At the DFT-HSE06 level, orthorhombic AlCr2VB4 [Pmmm, #47] shows a calculated electronic band gap of 0.00 eV.

According to MS2, tetragonal Ca2HFBr2 [P-4m2, #115] has a calculated electronic band gap of 4.87 eV.

At the HSE06+D3(BJ) level, triclinic ordered Sn0.25Si0.75BiS [P1, #1] shows a calculated electronic band gap of 0.42 eV.

According to DFT (LDA), HfZr3Se12 [Cm] has a calculated electronic band gap of 0.39 eV.

According to QSGW, hexagonal BiLiBa [P6_3/mmc, #194] (shear strain of +5.4% between the [0001] and [1-100] directions) has a calculated electronic band gap of 1.08 eV.

According to revM06, orthorhombic Ca2CdAsBi [Cmc2_1, #36] has a calculated electronic band gap of 2.17 eV.

According to DFT-PBEsol, K4CdCl6 [R-3c] (+1.5% biaxial strain in the (0001) plane) has a calculated electronic band gap of 4.02 eV.

According to GW (G0W0@r2SCAN), tetragonal MnK2Cl4Br2 [I4/mmm, #139] (+2.4% uniaxial deformation along [001], cell otherwise fixed) has a calculated electronic band gap of 2.85 eV.

Experimentally, LiNiO2 (R-3m) has a band gap of 0.4 eV (powder). At the AM05 level, monoclinic lithium nickel dioxide [C2/c, #15] shows a calculated electronic band gap of 0.00 eV.

At the DFT-PBEsol level, tetragonal Pd9MoTa2 [P4/mmm, #123] ((001) in-plane biaxial strain of +3.6%, no out-of-plane cell relaxation) shows a calculated electronic band gap of 0.00 eV.

According to DFT-PBEsol, hexagonal CdTi4SiC2 [P-6m2, #187] has a calculated electronic band gap of 0.00 eV.

According to DFT (LDA), triclinic C7H7Cl2CuN7 [P-1, #2] (1.5 GPa) has a calculated electronic band gap of 0.20 eV.

According to GW (G0W0@HSE06), trigonal Sn4PtS8Se2 [P3m1, #156] has a calculated electronic band gap of 1.35 eV.

At the HSE06+D3(BJ) level, triclinic C4H4GaI3N2 [P-1, #2] (-1.6% equibiaxial strain in (001)) shows a calculated electronic band gap of 3.28 eV.

At the r2SCANh level, In3GaTeSe3 [Pm] (Pm order with 28% unlike pairs) (remark: doubtful) shows a calculated electronic band gap of 0.78 eV.

Measurements on GeO2 (rutile, P42/mnm) find a band gap of 4.68 eV (10 K, optical absorption). According to AM05, tetragonal germanium(IV) oxide [I4/m, #87] has a calculated electronic band gap of 2.84 eV.

At the DFT-HSE06 level, SrAgAl3Ga3 [P4mm] shows a calculated electronic band gap of 0.00 eV.

At the DFT-HSE06 level, rhombohedral PbGeS2O8 [R-3m, #166] shows a calculated electronic band gap of 4.27 eV.

According to PBEsol+D3(BJ), NaCdF3 [Pm-3m] has a calculated electronic band gap of 2.38 eV.

According to DFT-HSE06, orthorhombic Au3SrBaGe4As [Pmm2, #25] has a calculated electronic band gap of 0.00 eV.

According to sX-LDA, orthorhombic ordered GaSbP1.25As0.75 [Pmm2, #25] has a calculated electronic band gap of 0.00 eV.

According to DFT-HSE06, orthorhombic Ru4Fe5Si3 [Imm2, #44] (using the Fe5Co4Si3 cell parameters) has a calculated electronic band gap of 0.00 eV.

According to DFT-HSE06, triclinic RuMo2Te4 [P-1, #2] has a calculated electronic band gap of 0.47 eV.

In the lab, Cu2O (cuprite, Pn-3m) shows a band gap of 2.17 eV (single crystal, 1.2 K, optical absorption). According to DFT-HSE06, Cu2O [Fm-3m] has a calculated electronic band gap of 0.00 eV.

At the HSE12 level, TiNBr [R-3m] (-0.75% biaxial strain in the (0001) plane) shows a calculated electronic band gap of 1.68 eV.

According to GW (G0W0@PBE), hexagonal disodium carbonate (-1% equibiaxial strain in (0001)) has a calculated electronic band gap of 5.94 eV.

According to HISS, cubic ordered Cd0.25Hg0.75S [P-43m, #215] (using the MgHg3S4 cell parameters) has a calculated electronic band gap of 1.29 eV.

At the rev-vdW-DF2 level, tetragonal MoPb2O4 [I4/mmm, #139] shows a calculated electronic band gap of 0.00 eV.

At the PBE0 level, NaGaTe2 [P-4m2] (-0.5% biaxial strain in the (001) plane) shows a calculated electronic band gap of 1.79 eV.

In experiments on Mg0.5Zn0.5O (alloy), the band gap is 4.5 eV (film, metastable solid solution). At the GW (G0W0@PBE) level, MgZnO2 [I-42d] (-0.75% biaxial strain in the (001) plane) shows a calculated electronic band gap of 3.84 eV.

According to DFT-r2SCAN, monoclinic KHSe [P2_1/m, #11] (remark: doubtful: it relaxed to a cell whose proportions differ from the given one's by over 8%) has a calculated electronic band gap of 3.27 eV.

At the evGW0@r2SCAN level, hexagonal In3ScC3 [P6_3/mmc, #194] shows a calculated electronic band gap of 0.88 eV.